{"compound": "MnGe2Se4", "space_group": "C2/m, no. 12", "method": "r²SCAN+U+rVV10", "bulk modulus B0 [GPa]": 31}
{"compound": "SrNi2Sb2", "space_group": "I4/mmm", "system": "(103) surface, no spin", "method": "r²SCAN+rVV10", "surface energy σ [J m-2]": 0.73}
{"compound": "Mn3Ni5", "space_group": "P4/mmm", "method": "r2SCAN", "maximum atomic magnetic moment μ_max [μB]": 3.58, "net magnetization [T]": 0.75, "absolute value of the spin polarization at EF [%]": 43, "magnetic energy difference ΔE = E_other − EFM (lowest-energy other order) [meV per magnetic atom]": -84}
{"compound": "RbUCl6", "space_group": "R-3", "method": "HSE06", "calculated minimum direct band gap [eV]": 3.73, "calculated Eg^SOC [eV]": 3.49}
{"compound": "IrSbS", "space_group": "Pca21", "method": "HSE06", "HSE06 hole complexity factor": 2.9, "HSE06 hole effective mass along the lightest direction [mₑ]": 0.68, "mh* in the heaviest direction (HSE06) [mₑ]": 0.86, "smallest HSE06-calculated vertical energy distance from the hole band to the next band near the VB edge [eV]": 0.08, "assured HSE06 complexity factor for holes": 2.2, "assured hole density-of-states effective mass (HSE06) [mₑ]": 1.35}
{"compound": "InAsS", "space_group": "P21/m", "method": "r²SCAN+rVV10", "density ρ [g/cm³]": 5.65, "signed distance to the hull of all other phases (positive above) [meV atom⁻¹]": 47, "cohesive energy [eV per atom]": 3.39, "D(EF) [per eV per atom]": 0.06}
{"compound": "Y5Ge3(11-22) slab", "space_group": "P63/mcm, no. 193", "method": "r²SCAN+rVV10", "surface energy σ [J m-2]": 1.39}
{"compound": "Zn3BeO4", "space_group": "I-42m, no. 121", "method": "r²SCAN+rVV10", "(001) surface energy (lowest-energy termination) [J m-2]": 2.107}
{"compound": "Cs4SrBr6(10-11) slab", "space_group": "R-3c, no. 167", "method": "r²SCAN+rVV10", "surface energy σ [J m-2]": 0.26}
{"compound": "NaSi2N3", "space_group": "Cmc21, no. 36", "method": "HSE06", "calculated band gap [eV]": 5.78}
{"compound": "TiMo2C2", "space_group": "C2/c, no. 15", "method": "r²SCAN+rVV10", "rigidity modulus [GPa]": 158, "E [GPa]": 390}
{"compound": "La3Mg7In4", "space_group": "C2/m, no. 12", "method": "r2SCAN", "density ρ [g/cm³]": 4.70, "signed distance to the hull of all other phases (positive above) [meV atom⁻¹]": 10, "cohesive energy [eV per atom]": 2.78, "D(EF) [per eV per atom]": 0.36}
{"compound": "BaZrN2", "space_group": "P4/nmm, no. 129", "observed": "smallest direct gap = 1.99 eV (298 K, diffuse reflectance)", "method": "HSE06", "calculated minimum direct band gap [eV]": 2.10, "density ρ [g/cm³]": 5.88, "signed distance to the hull of all other phases (positive above) [meV atom⁻¹]": -135}
{"compound": "LaGaTe2", "space_group": "Cmcm, no. 63", "method": "r²SCAN+rVV10", "E_f [eV per atom]": -1.23}
{"compound": "Ti3RhN", "space_group": "Cmcm, no. 63", "system": "He interstitial (He_{i})", "method": "r2SCAN", "net spin moment change of the simulation cell after inserting one helium atom [μB]": 0.00}
{"compound": "AgCuHgSiSe4", "space_group": "I-4, no. 82", "method": "r2SCAN", "E_f [eV per atom]": -0.33}
{"compound": "rock-salt BaO", "method": "r2SCAN", "E_f(V_O) at the surface [eV]": 5.68}
{"compound": "Co3PdTe8", "space_group": "C2/m, no. 12", "method": "r²SCAN+rVV10", "density ρ [g/cm³]": 7.81, "signed distance to the hull of all other phases (positive above) [meV atom⁻¹]": 16, "cohesive energy [eV per atom]": 3.50, "D(EF) [per eV per atom]": 0.39}
{"compound": "FeCo2(102) slab", "space_group": "I4/mmm, no. 139", "method": "r2SCAN", "vacuum work function [eV]": 4.49}
{"compound": "Y3Tl", "space_group": "P63/mmc, no. 194", "method": "r2SCAN", "atomic volume [Å³ per atom]": 29.1}
{"compound": "Hf9Mo4Si", "space_group": "P63/mmc, no. 194", "method": "r2SCAN", "E_f [eV per atom]": -0.23}
{"compound": "Mg17CdZn18Se18S18", "space_group": "P3m1, no. 156", "method": "r²SCANh", "calculated Eg^SOC [eV]": 3.03, "density ρ [g/cm³]": 3.74, "signed distance to the hull of all other phases (positive above) [meV atom⁻¹]": 24}
{"compound": "Mg3BN3", "space_group": "P4/mmm, no. 123", "method": "GW (G0W0 from r²SCAN)", "calculated band gap [eV]": 1.90}
{"compound": "GdNiGe", "space_group": "Pnma, no. 62", "method": "r2SCAN", "bulk modulus B0 [GPa]": 105}